Computed values

When tetragonal Cu2InGaTe4 (I-42m, no. 121) ((001) plane strained biaxially by +1.5%, remaining dimensions unchanged) is calculated with r2SCAN+D3(BJ)-ATM+SOC (remark: doubtful: the gap is so narrow that the bands may be crossed or inverted), the theoretical smallest direct gap is 0.061 eV. When Cu2InGaTe4 (alloy, I-42d) is measured, the band gap is 1.27 eV (film, optical absorption).
We ran HSE06 on monoclinic BaSrAg2S2Se (Cm, no. 8) (under an applied pressure of 1 GPa) and found that its theoretical smallest direct gap is 1.984 eV.
We ran DD-RSH-CAM on triclinic Sb3AsO4F4 (P1, no. 1) and found that its theoretical smallest direct gap is 6.104 eV.
When tetragonal CsAgCl2 is calculated with PBEsol0, the theoretical smallest direct gap is 4.562 eV.